DFT results

Within hybrid DFT (HSE06), a neutral vacant fluorine site in GdSF (P4/nmm) (simulation box of 24 atoms) (remark: doubtful: the run may have ended in a false, metastable or unconverged electronic or spin state) is found to have a calculated widest gap near the Fermi level of 1.482 eV, a calculated gap between filled and empty levels of 0.000 eV and a net spin moment of the cell of 55.75 μB. Experiment gives undoped GdSF (P4/nmm) a band gap of 2.53 eV (optical absorption edge).

Within r²SCAN+SOC, a lead substitutional on germanium (site 1 of 3) in GaCu3La2Ge4 (P-4m2) (1 out of 16) is found to have a substitution energy of 0.91 eV.

Within optPBE-vdW, the (110) surface of Ti4CuZn (P4/mmm) (6.2 Å film) is found to have a work function of 4.19 eV.

Within DFT (r2SCAN), a zinc substitutional on gallium (next to 2 N) in Ga4NAs3 (Amm2) (1 out of 16) is found to have a density of states within about 0.4 eV of the Fermi level of 0.159 states/eV per atom.

A neutral iron antisite on the germanium site (next to 6 Fe) in CoFe5Ge6 (P2/m) (simulation box of 24 atoms) was studied in DFT (r2SCAN), where its density of states within about 0.4 eV of the Fermi level equals 0.617 states/eV per atom, its spin polarisation near the Fermi level equals -21.90 %, its net spin moment of the cell equals 27.55 μB and its largest spin moment on one atom equals 3.155 μB.

MoYN3 (P2_1/m) was studied in DFT (LDA), where its calculated band gap equals 1.25 eV.

A neutral Ru-on-Cu antisite in NbRu2Cu (P4/mmm) (32-atom cell, from the pure elements) was studied in DFT (PBEsol), where its defect formation energy equals -0.32 eV.

The (010) surface of ZnBe2Te3 (Cc) (18.3 Å slab) was studied in mBEEF, where its electron affinity equals 3.28 eV.

A neutral iron interstitial in PdFeYSi2 (I-4m2) (vs. pure elements, 25 atoms/cell) was studied in MACE-MPA-0 (machine-learned potential), where its defect formation energy equals 2.34 eV.

Cs2NaLiSe2 (P-4m2) was studied in PET-OMat-S+D3(BJ) (machine-learned potential), where its volume equals 30.6 Å³ per atom.

An isolated sheet of VTe5 (Cmcm) (1 ML) was studied in PBEsol+DMFT, where its largest lasting moment of a d shell in the paramagnet equals 1.457 μB and its largest instantaneous moment of a d shell equals 2.168 μB.

Within DFT (r2SCAN), the (10-10) surface of Al2Zr6P (P-62m) (13.0 Å slab) is found to have a work function of 3.76 eV.